Relaxed structures from a DFT study of interstitial Cr in Si2CN4 (Aea2)

They can include metastable forms and reference structures, such as a clean host or a free molecule. Learned potentials proposed many of the starting structures, and made any amorphous part.

A periodic cell (C12CrN48Si24, charge +4, atomic moments summing to 1.9 μB), relaxed in r2SCAN with forces of up to 0.19 eV/Å left:
85
Lattice="10.9346 0 0 5.4673 -6.963 -7.2743 5.4673 6.963 -7.2743" pbc="T T T"
C 16.357 -0.028 -14.251
C 10.871 0.137 -14.298
N 13.151 -0.978 -12.434
C 13.353 0.183 -12.134
C 19.106 -0.072 -11.86
N 19.085 1.13 -11.88
N 19.111 -1.282 -11.781
N 13.563 1.31 -11.801
N 17.108 3.04 -11.346
N 16.149 -1.24 -9.904
Si 13.165 -4.068 -9.727
Si 15.867 -2.89 -9.733
Si 16.925 2.695 -9.677
Si 14.281 4.197 -9.68
Si 7.707 -4.236 -9.639
Si 10.433 -2.79 -9.645
C 16.324 -0.073 -9.63
Si 11.5 2.857 -9.649
Si 8.722 4.072 -9.632
C 11.005 0.015 -9.405
N 11.228 1.202 -9.413
N 10.792 -1.177 -9.337
N 16.483 1.09 -9.337
N 11.663 -3.837 -8.96
N 17.138 -3.714 -8.906
N 8.93 -3.247 -8.921
N 14.383 -3.213 -8.914
N 7.55 2.945 -8.935
N 13.02 3.315 -8.925
N 10.243 3.764 -8.86
N 15.79 3.783 -8.92
Si 11.54 -4.205 -7.266
Si 8.787 -2.882 -7.261
Si 7.716 2.632 -7.3
Si 13.218 2.874 -7.276
Si 15.895 4.285 -7.281
Si 5.992 -4.036 -7.214
Si 14.197 -2.774 -7.244
Si 10.426 4.163 -7.193
N 11.27 -5.854 -7.055
N 8.493 -1.173 -7.065
N 13.764 -1.152 -7.11
C 13.636 0.045 -7.078
N 16.152 5.91 -7.073
N 13.486 1.24 -6.985
N 5.582 -5.643 -6.918
C 8.237 -0.046 -6.826
N 10.494 5.797 -6.849
N 13.02 -3.782 -6.487
N 7.511 -3.694 -6.47
N 10.284 -3.27 -6.517
N 15.725 -3.044 -6.477
N 8.024 1.146 -6.498
N 11.72 3.28 -6.482
N 14.469 3.765 -6.477
N 6.36 3.507 -6.407
N 8.923 3.579 -6.422
Si 7.718 4.409 -5.475
N 10.855 1.106 -5.002
N 5.471 1.208 -4.901
Si 11.627 2.678 -4.889
Si 13.184 -4.221 -4.822
Si 7.677 -4.014 -4.795
Si 10.481 -2.937 -4.846
Si 4.903 -2.782 -4.776
C 10.96 -0.122 -4.838
Si 5.85 2.795 -4.821
Si 14.189 4.13 -4.805
C 5.318 0.025 -4.667
Cr 9.03 2.093 -4.747
N 10.98 -1.291 -4.641
N 5.175 -1.136 -4.421
N 7.453 3.267 -4.165
N 8.944 -3.073 -4.085
N 13.081 2.992 -4.075
N 4.79 3.855 -4.055
N 6.173 -3.689 -4.043
N 3.412 -3.216 -4.036
N 10.263 3.286 -3.994
N 8.312 1.29 -2.95
C 8.436 0.102 -2.56
N 8.57 -1.035 -2.244
N 2.47 1.08 -2.052
N 2.718 -1.327 -1.977
C 2.613 -0.121 -2.049

A periodic cell (C12CrN48Si24, charge +4, atomic moments summing to 3.4 μB), relaxed in r2SCAN with forces of up to 0.14 eV/Å left:
85
Lattice="10.9346 0 0 5.4673 -6.963 -7.2743 5.4673 6.963 -7.2743" pbc="T T T"
C 11.124 -0.081 -14.359
C 16.183 0.078 -14.346
N 13.635 -1.199 -12.262
C 13.593 0.004 -11.932
C 19.183 0.071 -11.87
N 18.972 1.258 -11.871
N 19.406 -1.114 -11.814
N 13.526 1.175 -11.76
Si 7.648 -4.135 -9.755
Si 13.136 -4.126 -9.669
Si 10.38 -2.824 -9.701
Si 15.875 -2.821 -9.695
Si 11.478 2.805 -9.684
Si 16.916 2.79 -9.733
Si 8.705 4.093 -9.696
Si 14.222 4.174 -9.697
C 16.401 -0.018 -9.47
N 16.506 1.184 -9.465
N 10.682 -1.185 -9.401
N 16.294 -1.216 -9.424
C 10.921 -0.002 -9.4
N 11.155 1.183 -9.343
N 17.072 -3.853 -8.966
N 14.353 -3.138 -8.954
N 7.509 3.088 -8.96
N 12.981 3.241 -8.951
N 10.244 3.801 -8.97
N 15.731 3.774 -8.952
N 11.617 -3.762 -8.944
N 8.882 -3.267 -8.947
Si 5.97 -4.156 -7.278
Si 11.489 -4.083 -7.269
Si 8.697 -2.886 -7.279
Si 14.211 -2.736 -7.276
Si 7.636 2.644 -7.305
Si 13.167 2.908 -7.269
Si 15.951 4.092 -7.28
Si 10.397 4.187 -7.322
N 5.895 5.65 -7.079
N 10.159 5.916 -7.072
N 5.601 -5.856 -7.035
N 11.17 -5.792 -7.022
N 8.256 -1.275 -7.01
N 13.927 -1.09 -7.02
C 8.243 -0.075 -7.006
C 13.707 0.098 -7.009
Cr 8.064 5.707 -7.048
N 8.238 1.14 -6.941
N 13.488 1.288 -6.94
N 8.786 3.847 -6.589
N 14.399 3.919 -6.55
N 7.508 -3.913 -6.522
N 12.979 -3.702 -6.528
N 10.214 -3.216 -6.525
N 15.706 -3.201 -6.519
N 6.145 3.025 -6.523
N 11.64 3.361 -6.531
Si 13.123 -4.084 -4.862
Si 10.385 -2.764 -4.867
Si 11.47 2.888 -4.877
Si 14.234 4.217 -4.854
Si 7.655 -4.115 -4.817
Si 4.939 -2.823 -4.844
Si 5.984 2.761 -4.819
Si 8.7 4.101 -4.815
N 10.742 -1.128 -4.667
C 10.914 0.067 -4.704
N 11.084 1.263 -4.689
N 5.359 -1.222 -4.558
C 5.501 -0.027 -4.535
N 5.647 1.165 -4.421
N 6.127 -3.833 -4.094
N 11.609 -3.732 -4.11
N 3.399 -3.112 -4.097
N 8.873 -3.141 -4.103
N 7.508 3.16 -4.082
N 12.978 3.257 -4.129
N 4.793 3.79 -4.109
N 10.229 3.844 -4.122
N 2.527 1.113 -2.382
C 2.651 -0.055 -2.206
N 8.476 -1.152 -2.084
C 8.249 0.033 -2.125
N 8.032 1.217 -2.071
N 2.74 -1.256 -1.861

A periodic cell (C12CrN48Si24, charge +2, atomic moments summing to 3.3 μB), relaxed in r2SCAN with forces of up to 0.20 eV/Å left:
85
Lattice="10.9346 0 0 5.4673 -6.963 -7.2743 5.4673 6.963 -7.2743" pbc="T T T"
C 11.065 -0.032 -14.366
C 16.219 0.056 -14.336
N 13.64 -1.219 -12.232
C 13.593 -0.021 -11.92
C 19.178 0.08 -11.879
N 19.024 1.275 -11.878
N 19.337 -1.115 -11.827
N 13.519 1.151 -11.704
Si 7.654 -4.139 -9.759
Si 13.157 -4.133 -9.668
Si 10.401 -2.823 -9.686
Si 15.886 -2.806 -9.691
Si 11.478 2.801 -9.671
Si 16.927 2.802 -9.722
Si 8.716 4.108 -9.686
Si 14.222 4.175 -9.696
C 16.418 -0.007 -9.483
N 16.493 1.195 -9.48
N 10.704 -1.191 -9.37
N 16.336 -1.209 -9.433
C 10.899 0 -9.385
N 11.091 1.193 -9.339
N 17.084 -3.838 -8.957
N 14.358 -3.111 -8.95
N 7.529 3.086 -8.953
N 12.998 3.211 -8.951
N 10.256 3.82 -8.961
N 15.744 3.799 -8.952
N 11.631 -3.783 -8.942
N 8.897 -3.29 -8.945
Si 5.962 -4.155 -7.272
Si 11.502 -4.111 -7.27
Si 8.703 -2.936 -7.273
Si 14.217 -2.726 -7.273
Si 7.66 2.651 -7.285
Si 13.179 2.915 -7.268
Si 15.957 4.123 -7.284
Si 10.374 4.171 -7.294
N 5.819 5.705 -7.078
Cr 7.997 5.809 -7.081
N 10.193 5.906 -7.059
N 5.47 -5.807 -7.048
N 11.216 -5.811 -7.015
N 8.227 -1.339 -7.017
N 13.904 -1.087 -7.005
C 8.162 -0.138 -7.027
C 13.707 0.105 -6.993
N 8.092 1.068 -6.974
N 13.51 1.297 -6.918
N 7.512 -3.962 -6.515
N 12.99 -3.698 -6.526
N 10.223 -3.242 -6.518
N 15.724 -3.157 -6.516
N 6.163 3.075 -6.516
N 11.665 3.371 -6.531
N 8.861 3.699 -6.546
N 14.411 3.922 -6.546
Si 13.146 -4.074 -4.856
Si 10.397 -2.782 -4.86
Si 11.475 2.888 -4.883
Si 14.232 4.232 -4.851
Si 7.66 -4.158 -4.802
Si 4.958 -2.802 -4.833
Si 5.986 2.789 -4.816
Si 8.717 4.075 -4.847
N 10.738 -1.134 -4.679
C 10.906 0.062 -4.725
N 11.071 1.259 -4.724
N 5.411 -1.207 -4.557
C 5.501 -0.005 -4.549
N 5.59 1.195 -4.462
N 6.134 -3.833 -4.086
N 11.631 -3.731 -4.103
N 8.883 -3.166 -4.104
N 3.414 -3.087 -4.092
N 7.514 3.161 -4.078
N 12.985 3.253 -4.133
N 4.8 3.825 -4.102
N 10.239 3.837 -4.109
N 2.512 1.122 -2.419
C 2.636 -0.045 -2.223
C 8.26 0.033 -2.151
N 8.418 -1.163 -2.122
N 8.113 1.228 -2.102
N 2.726 -1.246 -1.907

A periodic cell (C12CrN48Si24), relaxed in r2SCAN with forces of up to 0.37 eV/Å left:
85
Lattice="10.9346 0 0 5.4673 -6.963 -7.2743 5.4673 6.963 -7.2743" pbc="T T T"
C 11.526 0.007 -14.365
C 16.379 0.007 -14.309
C 13.502 0.095 -12.586
N 13.694 -1.184 -12.442
C 19.166 0.075 -11.863
N 13.493 1.133 -11.876
N 19.27 -1.13 -11.813
N 19.059 1.279 -11.849
Si 7.651 -4.241 -9.688
Si 13.151 -4.112 -9.699
Si 10.39 -2.83 -9.688
Si 15.873 -2.81 -9.706
Si 11.469 2.806 -9.688
Si 16.905 2.813 -9.714
Si 14.195 4.166 -9.712
Si 8.699 4.176 -9.621
N 16.288 -1.192 -9.468
C 16.372 0.009 -9.49
N 16.459 1.211 -9.451
N 10.749 -1.196 -9.418
C 10.923 -0.002 -9.413
N 11.088 1.193 -9.338
N 17.055 -3.816 -8.971
N 8.883 -3.247 -8.964
N 14.345 -3.114 -8.951
N 7.508 3.082 -8.965
N 10.254 3.811 -8.957
N 15.719 3.821 -8.953
N 11.629 -3.79 -8.947
N 12.981 3.208 -8.943
Si 5.945 -4.232 -7.288
Si 11.502 -4.143 -7.269
Si 8.708 -2.917 -7.291
Si 14.219 -2.758 -7.266
Si 7.632 2.685 -7.293
Si 13.166 2.897 -7.263
Si 10.389 4.153 -7.291
Si 15.932 4.152 -7.273
N 5.454 -5.851 -7.107
N 11.312 -5.824 -7.019
N 8.391 -1.275 -7.046
N 13.932 -1.103 -7.019
C 8.204 -0.092 -7.032
C 13.735 0.088 -7.007
N 8.032 1.102 -6.951
N 5.844 5.668 -7.045
N 10.475 5.833 -6.997
Cr 7.733 5.9 -7.021
N 13.547 1.281 -6.936
N 8.84 3.73 -6.591
N 7.472 -3.836 -6.546
N 12.978 -3.691 -6.506
N 10.222 -3.266 -6.526
N 15.703 -3.197 -6.505
N 6.122 3.055 -6.53
N 11.638 3.267 -6.519
N 14.376 3.921 -6.531
Si 7.65 -4.203 -4.868
Si 10.373 -2.825 -4.867
Si 11.457 2.849 -4.853
Si 8.7 4.146 -4.902
Si 13.152 -4.063 -4.83
Si 4.947 -2.807 -4.834
Si 5.977 2.808 -4.83
Si 14.186 4.202 -4.825
N 10.723 -1.174 -4.679
C 10.883 0.024 -4.688
N 11.028 1.223 -4.659
N 5.415 -1.196 -4.614
C 5.523 0.002 -4.563
N 5.65 1.199 -4.45
N 6.132 -3.824 -4.092
N 11.616 -3.755 -4.101
N 8.864 -3.192 -4.109
N 3.393 -3.033 -4.054
N 7.494 3.24 -4.097
N 12.976 3.175 -4.099
N 4.775 3.816 -4.104
N 10.213 3.838 -4.13
N 8.374 -1.163 -2.168
C 8.244 0.036 -2.219
N 2.527 1.092 -2.169
N 8.111 1.234 -2.223
N 2.777 -1.251 -1.608
C 2.567 0.038 -1.493

A periodic cell (C12CrN48Si24, atomic moments summing to 1.8 μB), relaxed in r2SCAN with forces of up to 0.16 eV/Å left:
85
Lattice="10.9346 0 0 5.4673 -6.963 -7.2743 5.4673 6.963 -7.2743" pbc="T T T"
C 11.628 -0.026 -14.324
C 16.241 0.059 -14.3
C 13.5 0.034 -12.393
N 13.638 -1.234 -12.132
C 19.185 0.087 -11.881
N 19.024 1.282 -11.859
N 19.336 -1.11 -11.833
N 13.5 1.12 -11.736
Si 7.646 -4.148 -9.743
Si 13.147 -4.139 -9.678
Si 10.393 -2.815 -9.69
Si 15.876 -2.822 -9.698
Si 11.473 2.811 -9.685
Si 16.908 2.812 -9.715
Si 8.703 4.144 -9.656
Si 14.21 4.159 -9.705
N 16.31 -1.209 -9.454
C 16.397 -0.007 -9.492
N 16.495 1.195 -9.47
N 10.694 -1.179 -9.392
C 10.892 0.013 -9.399
N 11.069 1.205 -9.328
N 17.075 -3.835 -8.969
N 8.887 -3.259 -8.951
N 14.346 -3.124 -8.951
N 7.51 3.101 -8.958
N 10.253 3.833 -8.954
N 11.626 -3.77 -8.94
N 12.984 3.21 -8.944
N 15.731 3.812 -8.949
Si 5.962 -4.286 -7.278
Si 11.483 -4.104 -7.264
Si 8.687 -2.913 -7.273
Si 14.231 -2.76 -7.268
Si 7.641 2.694 -7.284
Si 13.173 2.912 -7.268
Si 10.358 4.184 -7.282
Si 15.978 4.186 -7.269
N 5.492 -5.898 -7.131
N 11.186 -5.783 -7.004
N 8.299 -1.285 -7.038
N 13.937 -1.101 -7.013
C 8.206 -0.088 -7.046
C 13.72 0.088 -7.009
N 8.121 1.116 -6.99
N 5.908 5.645 -6.996
N 10.275 5.897 -7
N 13.502 1.278 -6.941
Cr 7.884 5.926 -6.828
N 8.824 3.76 -6.56
N 7.493 -3.887 -6.532
N 12.972 -3.688 -6.517
N 10.22 -3.21 -6.523
N 15.719 -3.221 -6.518
N 6.124 3.023 -6.531
N 11.641 3.335 -6.529
N 14.4 3.917 -6.546
Si 10.367 -2.799 -4.854
Si 11.462 2.882 -4.872
Si 14.225 4.228 -4.858
Si 7.667 -4.245 -4.841
Si 13.139 -4.064 -4.843
Si 4.959 -2.835 -4.846
Si 5.975 2.776 -4.832
Si 8.679 4.131 -4.841
N 10.726 -1.148 -4.663
C 10.912 0.045 -4.703
N 11.102 1.239 -4.7
N 5.39 -1.22 -4.588
C 5.48 -0.019 -4.563
N 5.568 1.18 -4.462
N 6.14 -3.834 -4.09
N 11.616 -3.735 -4.103
N 8.864 -3.187 -4.105
N 3.402 -3.064 -4.077
N 7.502 3.132 -4.089
N 12.98 3.246 -4.129
N 4.79 3.813 -4.101
N 10.214 3.809 -4.113
N 2.551 1.132 -2.387
N 8.383 -1.174 -2.156
C 8.231 0.021 -2.159
C 2.652 -0.034 -2.139
N 8.065 1.215 -2.108
N 2.749 -1.223 -1.806

A periodic cell (C12CrN48Si24, atomic moments summing to 3.3 μB), relaxed in r2SCAN with forces of up to 0.20 eV/Å left:
85
Lattice="10.9346 0 0 5.4673 -6.963 -7.2743 5.4673 6.963 -7.2743" pbc="T T T"
C 11.504 -0.013 -14.342
C 16.362 0.033 -14.318
N 13.764 -1.158 -12.085
N 19.335 -1.126 -11.872
C 19.173 0.068 -11.902
N 18.997 1.26 -11.854
C 13.67 0.032 -11.832
N 13.561 1.212 -11.61
Si 7.651 -4.146 -9.751
Si 13.142 -4.125 -9.69
Si 10.384 -2.825 -9.694
Si 15.89 -2.833 -9.682
Si 11.459 2.813 -9.687
Si 16.91 2.816 -9.714
Si 8.713 4.137 -9.692
Si 14.204 4.173 -9.688
C 16.42 -0.015 -9.488
N 16.523 1.186 -9.488
N 10.701 -1.186 -9.416
N 16.316 -1.216 -9.438
C 10.887 0.006 -9.428
N 11.067 1.199 -9.373
N 17.087 -3.847 -8.957
N 14.354 -3.138 -8.951
N 7.512 3.12 -8.962
N 12.972 3.202 -8.952
N 10.239 3.807 -8.956
N 15.714 3.786 -8.952
N 11.625 -3.764 -8.942
N 8.879 -3.245 -8.943
Si 5.946 -4.305 -7.268
Si 11.487 -4.112 -7.266
Si 8.686 -2.906 -7.264
Si 14.243 -2.775 -7.268
Si 7.632 2.713 -7.285
Si 13.141 2.87 -7.274
Si 10.369 4.172 -7.288
Si 15.924 4.185 -7.267
N 5.374 -5.863 -7.077
Cr 7.685 5.793 -7.059
N 11.227 -5.776 -7.011
N 8.261 -1.28 -7.008
N 13.935 -1.127 -7.018
C 8.191 -0.079 -7.037
C 13.69 0.054 -7.022
N 8.133 1.13 -7.006
N 13.445 1.236 -6.966
N 5.617 5.689 -6.973
N 10.498 5.847 -7.019
N 8.816 3.798 -6.554
N 7.509 -3.923 -6.514
N 12.979 -3.691 -6.521
N 10.222 -3.207 -6.524
N 15.741 -3.19 -6.527
N 6.112 3.024 -6.532
N 11.611 3.265 -6.537
N 14.364 3.839 -6.543
Si 13.135 -4.089 -4.855
Si 4.949 -2.817 -4.861
Si 10.381 -2.784 -4.859
Si 11.456 2.875 -4.867
Si 14.21 4.209 -4.874
Si 7.662 -4.159 -4.814
Si 5.975 2.794 -4.834
Si 8.709 4.14 -4.842
N 10.757 -1.146 -4.665
C 10.918 0.05 -4.671
N 5.389 -1.205 -4.609
C 5.509 -0.007 -4.558
N 11.081 1.245 -4.632
N 5.638 1.187 -4.434
N 6.133 -3.811 -4.091
N 11.615 -3.735 -4.105
N 3.408 -3.102 -4.1
N 8.865 -3.132 -4.105
N 7.495 3.204 -4.093
N 12.959 3.268 -4.127
N 4.767 3.792 -4.1
N 10.223 3.817 -4.103
N 2.621 1.163 -2.465
C 2.719 -0.013 -2.255
C 8.23 0.028 -2.17
N 8.068 1.222 -2.185
N 8.375 -1.168 -2.112
N 2.806 -1.21 -1.971

A periodic cell (C12CrN48Si24, charge -2, atomic moments summing to 1.8 μB), relaxed in r2SCAN with forces of up to 0.24 eV/Å left:
85
Lattice="10.9346 0 0 5.4673 -6.963 -7.2743 5.4673 6.963 -7.2743" pbc="T T T"
C 16.288 0.017 -14.315
C 11.477 0.087 -14.343
C 13.522 0.077 -12.492
N 13.678 -1.213 -12.226
C 19.164 0.067 -11.866
N 18.993 1.261 -11.85
N 19.319 -1.13 -11.809
N 13.54 1.099 -11.686
Si 7.663 -4.304 -9.727
Si 13.162 -4.117 -9.693
Si 10.385 -2.845 -9.674
Si 15.897 -2.819 -9.701
Si 11.48 2.806 -9.682
Si 16.93 2.826 -9.702
Si 14.225 4.157 -9.712
Si 8.696 4.221 -9.638
C 16.381 0.009 -9.495
N 16.476 1.211 -9.492
N 10.713 -1.2 -9.385
N 16.295 -1.192 -9.431
C 10.915 -0.009 -9.396
N 11.093 1.186 -9.325
N 17.085 -3.818 -8.962
N 8.888 -3.295 -8.954
N 7.534 3.074 -8.964
N 10.264 3.805 -8.96
N 11.641 -3.785 -8.936
N 14.362 -3.126 -8.942
N 12.999 3.216 -8.94
N 15.739 3.821 -8.942
Si 5.936 -4.255 -7.279
Si 11.506 -4.158 -7.263
Si 8.693 -2.967 -7.281
Si 14.232 -2.754 -7.263
Si 7.652 2.692 -7.285
Si 13.189 2.931 -7.258
Si 10.347 4.144 -7.287
Si 15.991 4.243 -7.266
N 16.23 -5.804 -7.075
C 8.125 -0.145 -7.061
N 11.309 -5.842 -7.021
N 8.335 -1.329 -7.025
N 13.887 -1.1 -7.027
C 13.712 0.096 -7.014
N 7.902 1.039 -7.04
N 5.798 5.746 -7.032
N 10.338 5.858 -7.01
Cr 7.782 6.228 -7.04
N 13.535 1.292 -6.946
N 7.486 -3.916 -6.526
N 12.988 -3.699 -6.506
N 10.227 -3.276 -6.519
N 15.734 -3.141 -6.516
N 6.146 3.092 -6.523
N 11.672 3.345 -6.529
N 8.921 3.568 -6.519
N 14.415 3.927 -6.535
Si 10.374 -2.814 -4.861
Si 11.468 2.884 -4.873
Si 8.693 4.178 -4.887
Si 7.678 -4.29 -4.831
Si 13.16 -4.066 -4.827
Si 4.966 -2.82 -4.831
N 11.043 1.239 -4.77
Si 6 2.814 -4.832
Si 14.211 4.199 -4.835
N 10.718 -1.156 -4.706
C 10.894 0.041 -4.745
N 5.413 -1.203 -4.574
C 5.507 -0.002 -4.563
N 5.625 1.197 -4.496
N 6.15 -3.831 -4.085
N 11.631 -3.727 -4.096
N 8.869 -3.186 -4.109
N 3.425 -3.089 -4.071
N 7.514 3.177 -4.088
N 12.979 3.217 -4.114
N 4.788 3.807 -4.09
N 10.231 3.822 -4.11
N 2.529 1.028 -2.457
N 8.395 -1.169 -2.165
C 8.25 0.028 -2.187
N 8.09 1.222 -2.164
N 2.763 -1.25 -1.791
C 2.58 0.054 -1.6

A periodic cell (C12CrN48Si24, charge -2, atomic moments summing to 3.2 μB), relaxed in r2SCAN with forces of up to 0.39 eV/Å left:
85
Lattice="10.9346 0 0 5.4673 -6.963 -7.2743 5.4673 6.963 -7.2743" pbc="T T T"
C 11.455 0.041 -14.325
C 16.425 -0.031 -14.309
C 13.495 0.093 -12.406
N 13.705 -1.177 -12.195
C 19.173 0.065 -11.871
N 19.316 -1.133 -11.832
N 19.014 1.26 -11.83
N 13.508 1.141 -11.658
Si 7.653 -4.26 -9.727
Si 13.152 -4.124 -9.704
Si 10.38 -2.849 -9.681
Si 15.887 -2.824 -9.701
Si 11.469 2.8 -9.692
Si 16.919 2.828 -9.699
Si 14.207 4.151 -9.709
Si 8.7 4.229 -9.641
C 16.38 0.006 -9.489
N 16.497 1.206 -9.477
N 10.721 -1.21 -9.396
N 16.272 -1.194 -9.437
C 10.917 -0.018 -9.418
N 11.096 1.174 -9.36
N 17.08 -3.81 -8.953
N 7.519 3.113 -8.967
N 10.249 3.777 -8.958
N 15.717 3.807 -8.951
N 11.631 -3.793 -8.939
N 8.88 -3.271 -8.947
N 14.356 -3.144 -8.945
N 12.983 3.2 -8.943
Si 5.939 -4.257 -7.267
Si 11.504 -4.166 -7.264
Si 8.699 -2.935 -7.273
Si 14.229 -2.782 -7.264
Si 7.636 2.73 -7.289
Si 13.177 2.879 -7.264
Si 10.383 4.101 -7.287
Si 15.946 4.25 -7.272
C 8.149 -0.107 -7.06
N 7.936 1.08 -7.056
Cr 7.936 6.313 -7.052
N 5.334 -5.799 -7.038
N 11.298 -5.837 -7.019
N 8.36 -1.292 -7.008
N 13.869 -1.14 -7.028
C 13.71 0.055 -7.031
N 13.549 1.25 -6.977
N 5.593 5.758 -7.034
N 10.615 5.77 -6.992
N 7.491 -3.888 -6.524
N 12.987 -3.718 -6.505
N 10.232 -3.27 -6.521
N 15.73 -3.143 -6.516
N 6.129 3.1 -6.528
N 11.647 3.221 -6.53
N 8.902 3.638 -6.534
N 14.381 3.87 -6.529
Si 10.373 -2.823 -4.86
Si 11.454 2.86 -4.855
Si 8.691 4.197 -4.888
Si 7.657 -4.248 -4.831
Si 13.156 -4.077 -4.825
Si 4.949 -2.805 -4.836
Si 5.992 2.825 -4.843
Si 14.197 4.191 -4.846
N 10.729 -1.172 -4.687
C 10.895 0.025 -4.691
N 11.04 1.223 -4.667
N 5.396 -1.191 -4.579
C 5.507 0.009 -4.568
N 5.645 1.205 -4.499
N 6.136 -3.805 -4.086
N 11.622 -3.745 -4.098
N 8.863 -3.179 -4.111
N 3.41 -3.076 -4.073
N 7.505 3.207 -4.094
N 12.958 3.236 -4.11
N 4.772 3.798 -4.093
N 10.219 3.823 -4.114
N 2.55 1.075 -2.486
N 8.357 -1.179 -2.175
C 8.23 0.02 -2.207
N 8.085 1.216 -2.202
N 2.823 -1.208 -1.816
C 2.577 0.075 -1.679

A periodic cell (C12CrN48Si24, charge -4, atomic moments summing to 1.7 μB), relaxed in r2SCAN with forces of up to 0.22 eV/Å left:
85
Lattice="10.9346 0 0 5.4673 -6.963 -7.2743 5.4673 6.963 -7.2743" pbc="T T T"
C 11.76 -0.013 -14.359
C 15.694 0.181 -14.329
C 13.665 0.043 -12.424
N 13.76 -1.171 -11.887
C 19.168 0.06 -11.873
N 19.375 -1.128 -11.836
N 18.966 1.248 -11.807
N 13.521 1.129 -11.689
Si 7.654 -4.269 -9.734
Si 13.136 -4.122 -9.697
Si 10.381 -2.859 -9.679
Si 15.881 -2.834 -9.69
Si 11.457 2.813 -9.672
Si 16.916 2.841 -9.693
Si 14.204 4.149 -9.696
Si 8.698 4.239 -9.648
C 16.385 0.003 -9.49
N 16.511 1.203 -9.482
N 10.69 -1.202 -9.424
N 16.282 -1.198 -9.422
C 10.908 -0.014 -9.424
N 11.094 1.177 -9.339
N 17.081 -3.82 -8.952
N 7.51 3.129 -8.958
N 10.237 3.79 -8.951
N 11.628 -3.784 -8.937
N 8.877 -3.269 -8.949
N 14.349 -3.153 -8.936
N 12.98 3.2 -8.936
N 15.716 3.813 -8.938
Si 5.966 -4.307 -7.27
Si 11.422 -4.255 -7.26
Si 8.69 -2.93 -7.275
Si 14.197 -2.82 -7.256
Si 7.644 2.751 -7.276
Si 13.169 2.906 -7.256
Si 10.348 4.218 -7.271
Si 15.997 4.279 -7.26
N 5.522 -5.9 -7.052
N 11.162 -5.872 -7.055
N 8.31 -1.289 -7.05
C 8.134 -0.099 -7.094
N 7.947 1.09 -7.086
N 5.843 5.7 -7.059
Cr 8.32 6.502 -7.108
N 13.884 -1.148 -7.008
C 13.706 0.05 -7.028
N 13.532 1.247 -6.992
N 10.413 5.836 -6.964
N 7.483 -3.856 -6.509
N 12.943 -3.75 -6.514
N 10.224 -3.194 -6.528
N 15.7 -3.229 -6.515
N 6.111 3.047 -6.532
N 11.646 3.279 -6.535
N 8.894 3.616 -6.5
N 14.401 3.884 -6.53
Si 10.364 -2.807 -4.863
Si 11.447 2.888 -4.874
Si 8.684 4.217 -4.863
Si 7.679 -4.277 -4.826
Si 13.125 -4.088 -4.838
Si 4.941 -2.861 -4.842
Si 5.994 2.794 -4.843
Si 14.209 4.188 -4.849
C 10.902 0.038 -4.694
N 11.058 1.232 -4.738
N 5.371 -1.225 -4.646
N 10.721 -1.156 -4.63
C 5.493 -0.027 -4.586
N 5.644 1.166 -4.484
N 6.141 -3.826 -4.077
N 11.606 -3.737 -4.092
N 8.861 -3.161 -4.101
N 3.401 -3.112 -4.084
N 7.498 3.171 -4.095
N 12.953 3.255 -4.116
N 4.775 3.77 -4.091
N 10.214 3.792 -4.088
N 2.508 1.064 -2.556
N 8.358 -1.18 -2.15
C 8.228 0.019 -2.188
N 8.097 1.216 -2.203
N 2.84 -1.192 -1.9
C 2.698 0.108 -1.695

A periodic cell (C12CrN48Si24, charge -3, atomic moments summing to 2.5 μB), relaxed in r2SCAN with forces of up to 0.14 eV/Å left:
85
Lattice="10.9346 0 0 5.4673 -6.963 -7.2743 5.4673 6.963 -7.2743" pbc="T T T"
C 11.699 0.008 -14.36
C 15.693 0.143 -14.332
C 13.62 0.087 -12.424
N 13.736 -1.182 -12.124
C 19.164 0.064 -11.855
N 19.371 -1.124 -11.82
N 18.961 1.251 -11.795
N 13.512 1.13 -11.665
Si 7.653 -4.256 -9.724
Si 13.138 -4.117 -9.693
Si 10.386 -2.859 -9.672
Si 15.876 -2.815 -9.69
Si 11.474 2.802 -9.675
Si 16.921 2.849 -9.702
Si 8.708 4.22 -9.653
Si 14.214 4.163 -9.694
C 16.369 0.022 -9.489
N 16.489 1.221 -9.495
N 10.709 -1.208 -9.412
N 16.259 -1.179 -9.416
C 10.925 -0.019 -9.411
N 11.119 1.17 -9.331
N 17.079 -3.798 -8.952
N 7.517 3.128 -8.961
N 10.243 3.767 -8.955
N 11.626 -3.796 -8.931
N 8.877 -3.264 -8.945
N 14.344 -3.136 -8.936
N 12.994 3.205 -8.935
N 15.731 3.829 -8.937
Si 5.964 -4.285 -7.275
Si 11.423 -4.265 -7.257
Si 8.699 -2.936 -7.267
Si 14.193 -2.809 -7.251
Si 7.638 2.725 -7.286
Si 13.191 2.909 -7.253
Si 10.354 4.177 -7.279
Si 16.009 4.277 -7.262
N 5.493 -5.883 -7.073
N 11.113 -5.881 -7.07
C 8.114 -0.122 -7.087
N 7.893 1.059 -7.129
N 5.918 5.701 -7.064
Cr 8.255 6.382 -7.062
N 8.316 -1.304 -6.995
N 13.859 -1.145 -6.99
C 13.711 0.057 -7.009
N 13.565 1.26 -6.973
N 10.374 5.81 -6.996
N 7.491 -3.881 -6.512
N 12.948 -3.763 -6.517
N 10.232 -3.206 -6.526
N 15.707 -3.216 -6.517
N 6.121 3.069 -6.527
N 11.664 3.286 -6.533
N 8.914 3.551 -6.503
N 14.417 3.91 -6.534
Si 10.363 -2.796 -4.867
Si 11.461 2.892 -4.87
Si 8.697 4.187 -4.888
Si 7.677 -4.261 -4.825
Si 13.125 -4.086 -4.837
Si 4.947 -2.848 -4.841
Si 5.999 2.801 -4.839
Si 14.217 4.198 -4.844
C 10.894 0.05 -4.69
N 11.046 1.246 -4.716
N 5.386 -1.22 -4.623
N 10.716 -1.145 -4.64
C 5.506 -0.021 -4.583
N 5.653 1.174 -4.499
N 6.146 -3.824 -4.079
N 11.608 -3.717 -4.096
N 8.862 -3.167 -4.097
N 3.409 -3.111 -4.086
N 7.504 3.193 -4.092
N 12.966 3.256 -4.11
N 4.78 3.774 -4.086
N 10.224 3.82 -4.097
N 2.506 1.074 -2.488
N 8.362 -1.17 -2.15
C 8.236 0.029 -2.189
N 8.112 1.227 -2.2
N 2.84 -1.205 -1.89
C 2.676 0.076 -1.691
